Formula & Symmetry & Case & Method & Remark & Result & measured \\
\hline
SrLiAs & P2_13, No. 198 & - & r2SCAN & - & average volume per atom 27.4 Å³ per atom & SrLiAs (Pnma): volume = 23.13 Å³/atom (295 K, diffraction) \\
Al2Fe2Si & I4/mmm, No. 139 & - & PBEsol & - & enthalpy of formation -0.44 eV/atom & - \\
UBeN2 & I-42d, No. 122 & - & PBE & - & average volume per atom 10.9 Å³ per atom & - \\
PdCo & P4/mmm, No. 123 & - & r2SCAN & - & enthalpy of formation 0.06 eV/atom & - \\
ScYGe & Cmcm, No. 63 & - & r2SCAN & - & enthalpy of formation -0.82 eV/atom & - \\
ullmannite-type IrSbSe & P213 & - & r2SCAN & - & compression modulus 142 GPa & - \\
BaAgP & P63/mmc & - & HSE06 & - & net magnetization 0.00 μB per atom & - \\
Re3WNb2RbTe6 & Pm, No. 6 & - & r2SCAN & - & net magnetization 0.00 μB per atom & - \\
Au3SBr & R3m, No. 160 & - & vdW-DF3-opt2 & - & net magnetization 0.00 μB per atom & - \\
Tl2TeS2 & Pnnm, No. 58 & - & PBE & - & volumetric mass density 6.85 g cm⁻³; E_hull (compound itself excluded from the hull) 29 meV per atom; cohesive energy 2.72 eV/atom & - \\
Ag2BaKTe4 & P4mm, No. 99 & - & r²SCAN+rVV10 & - & volumetric mass density 6.11 g cm⁻³; E_hull (compound itself excluded from the hull) -21 meV per atom; cohesive energy 3.30 eV/atom; electronic density of states at the Fermi level N(E_F) 0.30 per eV per atom & - \\
Au2Sr5O8 & I4/mmm, No. 139 & - & r2SCAN & - & calculated minimum direct energy gap 1.73 eV & - \\
Pb3La3Ca2I & P6_3/mcm, No. 193 & - & PBE & - & net magnetization 0.00 μB per atom & - \\
Al4Ni2La13 & Immm, No. 71 & - & r2SCAN & - & volumetric mass density 5.56 g cm⁻³; cohesive energy 4.09 eV/atom; electronic density of states at the Fermi level N(E_F) 1.097 per eV per atom & - \\
Fe4MnLi3O8 & P1, No. 1 & - & r2SCAN & - & max. atomic moment 3.68 μB; saturation magnetization 0.00 T; energy of the lowest non-ferromagnetic order relative to the ferromagnetic state -302 meV per magnetic atom & - \\
ScTlTe2 & R-3m, No. 166 & - & r2SCAN & - & average volume per atom 31.9 Å³ per atom & - \\
K3CoF6 & C2/m & - & r²SCAN+U & the magnetic order is undecided & max. atomic moment 3.16 μB; saturation magnetization 0.00 T; energy of the lowest non-ferromagnetic order relative to the ferromagnetic state 0.0 meV per magnetic atom & - \\
CaPtGe & P213 & - & r2SCAN & - & net magnetization 0.00 μB per atom & - \\
FeOHF & P-3m1, No. 164 & - & r²SCAN+rVV10 & - & average volume per atom 10.4 Å³ per atom & - \\
MnBeF4 & I4_1/a, No. 88 & start: HSE06 & spin-polarised G0W0@HSE06 & - & energy of the lowest unoccupied d state relative to the CBM (G0W0 on HSE06) 1.98 eV & - \\
Ni2ZnF6 & P-31m, No. 162 & - & r²SCAN+rVV10 & - & volumetric mass density 5.05 g cm⁻³; E_hull (compound itself excluded from the hull) 25 meV per atom; cohesive energy 4.23 eV/atom & - \\
Cs2CrCl4 & Cmce & - & r2SCAN & - & calculated minimum direct energy gap 1.25 eV & - \\
AcPtSb & F-43m & - & r²SCAN+rVV10 & - & net magnetization 0.00 μB per atom & - \\
Au4GdLi2 & I4/mmm, No. 139 & - & r2SCAN & - & average volume per atom 18.4 Å³ per atom & - \\